We ran mBJ on half-Heusler ZrIrSb and found that its calculated bandgap energy is 1.50 eV. As measured, ZrIrSb (F-43m) has an optical gap of 1.9 eV (diffuse reflectance).
We ran evGW@r2SCAN on monoclinic Ba4RhAsCl2 (P2/m) and found that its calculated bandgap energy is 1.52 eV.
When tetragonal CsLiZnO2 (I-4m2) is calculated with r2SCAN+D3(BJ)-ATM, the calculated bandgap energy is 3.19 eV.
We ran DSH on tetragonal GaPO4 (I-4) and found that its calculated bandgap energy is 9.86 eV. In the lab, GaPO4 (P3121) shows a band gap of 7.1 eV.
When monoclinic Mg2ZnCd3Se3Te3 (Cm) is calculated with HISS, the calculated bandgap energy is 1.87 eV.
We ran DSH+SOC on LaY2LuO6 (P3m1) (-1.5% biaxial strain in the (0001) plane) and found that its calculated bandgap energy is 6.66 eV.
We ran B1WC on monoclinic Na2HOCl (P21/m) and found that its calculated bandgap energy is 5.44 eV.
When cubic MgTiIr2 (Fm-3m) is calculated with DFT (LDA), the calculated bandgap energy is 0.00 eV.
When rhombohedral InAl3BN5 (R3m) is calculated with HSE12, the calculated bandgap energy is 2.81 eV.
We ran r2SCAN+rVV10 on Y2Ni6B (Fm-3m) and found that its calculated bandgap energy is 0.00 eV.
When orthorhombic Ag4BrCl3 (Amm2) is calculated with DFT (r2SCAN), the calculated bandgap energy is 1.48 eV.
When Ba2LaTaO6 (R-3) is calculated with DD-RSH-CAM, the calculated bandgap energy is 6.30 eV.